DFT results

We ran DFT (PBE) on the neutral point defect N<sub>i</sub> in ordered Sc<sub>0.5</sub>Al<sub>0.5</sub>N in P4/mmm (32-atom host supercell) and found that its total spin magnetic moment of the cell is 0.921 μB and its largest atomic spin magnetic moment is 0.179 μB.
When a (11-20) slab of SnGeSeTe in R3m (t<sub>film</sub> = 6.3 Å) is calculated with DFT-LDA, the calculated band gap is 0.44 eV.
We ran r2SCAN meta-GGA on the neutral point defect Sn<sub>Li</sub> in intermetallic LiPd<sub>2</sub>Sn in Fm-3m (32-atom supercell, referenced to the pure elements) and found that its formation energy E<sub>f</sub> is 1.50 eV.
When the manganese nickel palladium germanide Mn<sub>2</sub>NiPd<sub>3</sub>Ge<sub>3</sub> in Amm2 is calculated with AM05, the formation energy per atom is -0.31 eV per atom.
In the lab, PbZrO3 (Pbam) shows a volume of 14.27 Å³/atom (100 K, diffraction). We ran PBE+U on lead(II) zirconate in P4mm and found that its volume is 15.0 Å³/atom.
When Li3PSe3S in Cm is calculated with r2SCAN meta-GGA, the static ε<sub>r</sub> is 7.3.
When Cl substituting for Se (site 1 of 3) in Bi2TeSe in P3m1 (1 in 9) is calculated with PET-OMat-S (machine-learned potential) (remark: doubtful: it includes the strain energy of another functional's geometry), the substitutional energy is -0.62 eV.
When ordered Ge<sub>0.25</sub>Si<sub>0.75</sub> in R3m is calculated with PET-OMat-S (machine-learned potential), the volume is 21.1 Å³/atom.
We ran DFT (PBEsol) on the neutral point defect P<sub>In</sub> (site 6 of 6) in ordered InP<sub>0.5</sub>As<sub>0.5</sub> in Pm (24-atom host supercell) and found that its calculated E<sub>LUMO</sub> − E<sub>HOMO</sub> is 0.000 eV.
When the neutral point defect V<sub>N</sub> (site 1 of 2) in boron nitride in P-6m2 (36-atom host supercell) is calculated with rev-vdW-DF2, the total spin magnetic moment of the cell is 0.998 μB and the largest atomic spin magnetic moment is 0.093 μB.
We ran MACE-MPA-0 (machine-learned potential) on the neutral point defect Al<sub>Sc</sub> (site 3 of 3) in scandium aluminum nitride Sc<sub>5</sub>Al<sub>2</sub>N<sub>7</sub> in C2/m (42-atom supercell, referenced to the pure elements) and found that its formation energy E<sub>f</sub> is 1.87 eV.
When a sheet of Sn2SSe3 in Pm (2 layers) is calculated with rev-vdW-DF2 (remark: doubtful), the electron affinity χ is 5.73 eV.